Cu$_{2}$Se (P-1) was studied in r2SCAN+rVV10, where its density equals 7.05 g/cm³, its energy above competing phases equals 42 meV/atom and its cohesive energy equals 3.77 eV/atom. As measured, Cu2Se (berzelianite, cubic, Fm-3m) has a density of 6.71 g/cm³ (specific gravity of mineral). As measured, Cu2Se (phase not stated) has a cohesive energy of 3.34 eV per atom (heats of formation). α′-Ag3In (Pm-3m) was studied in r2SCAN+rVV10, where its volume equals 18 Å³ per atom. In experiments on it, the volume is 17.79 Å³/atom (diffraction). Within r²SCAN, orthorhombic LaO$_{4}$Ta is found to have a density of 7.76 g/cm³ and a cohesive energy of 7.39 eV/atom. Within vdW-DF-cx, Pa$_{2}$Te$_{3}$Th (Cmcm) is found to have an energy of formation of -0.7 eV per atom. Within r²SCAN, Ru$_{4}$Sn$_{2}$TaY (P4/mmm) (temperature: 300) (remark: without scattering by electrons) is found to have a lattice thermal conductivity in its best direction at 300 K by the Boltzmann equation in r2SCAN of 13.16 W/(m K), a mean lattice thermal conductivity with one isotope of each element at 300 K by the Boltzmann equation in r2SCAN of 13.75 W/(m K), a lattice thermal conductivity along a at 300 K by the Boltzmann equation in r2SCAN of 13.16 W/(m K), a lattice thermal conductivity along b at 300 K by the Boltzmann equation in r2SCAN of 13.16 W/(m K) and a lattice thermal conductivity along c at 300 K by the Boltzmann equation in r2SCAN of 10.46 W/(m K). Within r²SCAN, O$_{4}$SnTi (Pc) is found to have a net moment of 0.0 μB per atom. Within r²SCAN, CuF$_{4}$Y (P4/nbm) is found to have an energy of formation of -3.3 eV per atom. Within r²SCAN, CaNaO$_{6}$TaTi (Pc) is found to have a computed band gap of 3.0 eV. GaLaO$_{6}$RaTi (R3) was studied in r2SCANh (remark: without LO-TO splitting), where its top optical phonon equals 740 cm⁻¹. Within r²SCAN, Hf$_{3}$N$_{3}$O (Pm-3m) is found to have a density of 11.44 g/cm³, an energy above competing phases of 622 meV/atom, a cohesive energy of 6.88 eV/atom and a states at Fermi level of 0.30 per eV per atom. In$_{4}$MgP$_{4}$Te (R3m) was studied in DD-r2SCANH with spin-orbit coupling, where its computed band gap equals 1.3 eV. Ge$_{2}$Re (C2/m) was studied in r²SCAN, where its density equals 11.40 g/cm³, its cohesive energy equals 5.07 eV/atom and its states at Fermi level equals 0.383 per eV per atom.